monoclinic PbBa2TeO6 [C2/m]; r²SCAN; electron effective mass m*: 0.45 m0
rhombohedral SnZrO3 [R3m]; r²SCAN; r2SCAN high-frequency relative permittivity: 5.33
orthorhombic AlLi3K2Se4 [C222]; r²SCAN; calculated density: 3.07 g cm⁻³; energy relative to the most stable decomposition products: -27 meV atom⁻¹; E_coh: 3.44 eV/atom
rhombohedral InPb3PSe3 [R3m]; rev-vdW-DF2; heat of formation: -0.4 eV/atom
PbFCl-type lanthanum fluorosulfide; HSE; theoretical smallest valence-to-conduction band separation at the same k-point: 2.41 eV; vs experimental value: band gap 2.8 eV (optical absorption edge)
tetragonal In3Th5 [I4/mcm]; r²SCAN; calculated density: 10.08 g cm⁻³; E_coh: 4.88 eV/atom; N(EF): 0.97 per eV per atom
ScZr2O5Br [Pmmn], no spin; r2SCAN+D4; calculated density: 5.34 g cm⁻³
monoclinic CsLaSe2O8 [P21/c]; HSE06, on the structure from r2SCAN; HSE06 electronic dielectric constant: 2.74
tetragonal CsAuCl3 perovskite [I4/mmm]; r2SCAN+rVV10; minimum optical phonon frequency at q = 0: 44 cm-1; wavenumber of the highest vibrational mode at the Brillouin zone center with TO–LO splitting: 340 cm-1; average frequency of the IR-active modes: 56 cm-1
tetragonal nickel(II) sulfide [P4/nmm]; r2SCAN+rVV10; magnetic moment: 0.0 μB/atom
orthorhombic MgB2C2 [Cmce]; r²SCAN; electron effective mass m*: 0.57 m0
monoclinic TlKO [C2/m]; HSE06, on the structure from r2SCAN+rVV10; HSE06 electronic dielectric constant: 4.55
monoclinic boron monosulfide [C2/m]; r2SCAN+rVV10, averaged at 300 K; direction-averaged hole mass: 1.62 m0; vs experimental value: BS (R-3m): hole mass 0.93 m_e (in the basal plane, 295 K, micro-ARPES)
rhombohedral YKSe2 [R-3m]; HSE; theoretical smallest valence-to-conduction band separation at the same k-point: 3.67 eV
RbKSn2O3 [R-3m], temperature: 300, carriers: holes, doping: 19; derived from HSE06 and from r2SCAN's bands with HSE06's correction to the gap (with spin-orbit coupling); theoretical Eg (with SOC): 1.63 eV
trigonal Ti2Si2N5 [P-3m1]; r2SCAN+rVV10; theoretical energy gap: 0.0 eV
trigonal Pd2TlSe3 [P-3m1]; HSE; theoretical energy gap: 0.1 eV
tetragonal AlBeRe3Si4 [I4mm]; HSE; theoretical smallest valence-to-conduction band separation at the same k-point: 0.64 eV; calculated density: 10.34 g cm⁻³
orthorhombic CdHg2Te2I2 [I212121]; r2SCAN+rVV10; theoretical energy gap: 1.8 eV
monoclinic BiIrAs [P21/c]; a learned potential, harmonic, on a structure that the potential relaxed and DFT didn't; wavenumber of the lowest-lying q = 0 optical phonon computed with an ML potential (negative for an unstable mode): 70 cm-1; ω_max(Γ) (MLIP, no LO-TO splitting): 291 cm-1; lowest vibrational wavenumber among modes that double the unit cell (machine-learned force field, negative when imaginary): 47 cm-1; imaginary soft-mode frequency from an ML potential (most negative value, 0 if none): 0 cm-1; upper limit of the phonon spectrum predicted by an ML potential: 291 cm-1; average phonon frequency from a machine-learning interatomic potential: 158 cm-1
orthorhombic TaRb3O4 [Pnma]; r2SCAN+rVV10; magnetic moment: 0.0 μB/atom
LuThRh8B8 [P-4m2]; r²SCAN; heat of formation: -0.6 eV/atom
monoclinic CuCsH2 [C2/c]; HSE; theoretical energy gap: 2.3 eV
monoclinic WBiAsO6 [Pc]; r²SCAN; heat of formation: -1.8 eV/atom